* GeSiO4 [#20], (110) surface plane, thickness t = 10.0 Å: r²SCAN EA 3.9 eV
* Cd3S2Se [#119]: MACE-MPA-0 (machine-learned potential) average volume per atom 28 Å^3/atom
* gallium telluride (GaTe), neutral antisite Te on the Ga sublattice (site 3 of 3) in a sheet, periodic cell with 36 atoms: PBE cell spin magnetic moment 1 μB, maximum spin magnetic moment on a single atom 0.166 μB
* InGaSe2 [Cm], sheet, 1 layer: PBE+D3(BJ) EA 4.2 eV
* SnGe4Si [P3m1], In substituting for Sn, 1 in 4: PBEsol near-Fermi-level density of states (DOS, window half-width ≈ 0.4 eV) 0.108 states/eV per atom
* SnPtS2Se2 [#12]: PBE+D3(BJ) VRH shear modulus G 23.77 GPa, polycrystalline Young's modulus (Hill) 59.06 GPa, Hill-averaged Poisson ratio 0.242
* NaLi5P2 [#156], (11-20) surface plane, thickness t = 8.6 Å: PBEsol calculated bandgap energy 1.0 eV
* thallium arsenic selenide (Tl3AsSe3) [#160]: PBEsol average volume per atom 28 Å^3/atom [experiment: volume = 28.50 Å³/atom (diffraction)]